DFT results

Crystal  Symmetry  System  Method  Remark  Result  lab value
ordered Ga0.5Al1.5O3  R-3  -  DFT-r2SCAN  -  lowest optical phonon at the zone centre (negative if imaginary) 178.6 cm⁻¹; mean electronic relative permittivity 3.155; long-wavelength refractive index (mean over directions) 1.776; birefringence (extraordinary less ordinary index) -0.073  -
WMo2S6  -  sheet, +0.8% biaxial strain in its plane  CHGNet 0.3.0+D3(BJ) (machine-learned potential)  -  energy relative to the unstrained cell 1.834 meV/atom; mean in-plane stress, positive in tension 1.263 N/m  -
rock salt BiSe  -  at 3 GPa  DFT-PBEsol  -  volume 27.5 Å³/atom  BiSe (Fm-3m) at ambient pressure: volume 26.87 Å³/atom (diffraction)
AlB2-type HoB2  -  -  DFT-r2SCAN  -  mean Fermi velocity 5.693 10⁵ m/s; largest spin moment on one atom 3.902 μB  -
Cu  Fm-3m  -  DFT-r2SCAN  -  elastic constant C44 90.56 GPa  C44 75 GPa (single crystal, 300 K)
HfZrSn2O8  P-4m2  -  LAK  doubtful  hole mass (harmonic mean over directions) 2.126 m_e  -
Pb2SnNbO6  P4/mmm  at 5 GPa  PET-OMat-S (machine-learned potential)  -  volume 13.7 Å³/atom  -
calcite CaCO3  R-3c  +0.75% shear strain between [1-100] and [0001]  WC  -  calculated band gap 4.96 eV  -